DFT results

Crystal  Space group  System  Theory  Result  experimental value
orthorhombic CsPbCl2F  Amm2  -  r²SCAN+rVV10  magnetic moment 0.00 μB/atom  -
tetragonal Na2AlBS4  I-4  -  r²SCAN+rVV10  lowest optical phonon frequency ω_opt(Γ) 81 cm⁻¹; highest phonon frequency at Γ with the non-analytical term correction 665 cm⁻¹; mean polar phonon frequency 112 cm⁻¹  -
hexagonal CaCd2Sb2  P63/mmc  -  r²SCAN+rVV10  mass density 5.82 g/cm^3; cohesive energy 2.61 eV per atom  -
trigonal lutetium oxysulphide (Lu2O2S)  P-3m1  temperature: 300, carriers: holes, doping: 19  r²SCAN's bands with HSE06's correction to the gap (with spin-orbit coupling)  calculated band gap including spin-orbit coupling 4.12 eV  band gap 4.48 eV (powder, diffuse reflectance)
monoclinic CsNbWO6  Cc  -  r2SCAN  εs 56.8  -
KSn2As2  C2/m  -  r2SCAN  mass density 4.95 g/cm^3; cohesive energy 2.98 eV per atom; total DOS at the Fermi energy 0.325 per eV per atom  -
CoSb3  Im-3  -  r2SCAN  formation energy from the elements -0.14 eV per atom  formation enthalpy -67 kJ/mol (skutterudite)
rhombohedral HgNiF6  R-3  -  r²SCAN+U  formation energy from the elements -1.61 eV per atom  -
monoclinic RbNaSiO3  Pc  -  r2SCAN  formation energy from the elements -2.50 eV per atom  -
hexagonal Li4IrPt3  P-6m2  -  PBEsol  intrinsic (phonon-limited) resistivity along the easy transport direction at room temperature 4.05 μΩ·cm; resistivity anisotropy ρ_max/ρ_min 34.54; resistivity of a square wire of width 8 nm at room temperature 8.1 μΩ·cm  -
CsCl-type YAl  -  -  r²SCAN, from the optical spectrum  ωp,intra 3.77 eV  -
orthorhombic Bi2BrCl7  Imm2  -  r²SCAN+rVV10  calculated energy band gap 1.95 eV  -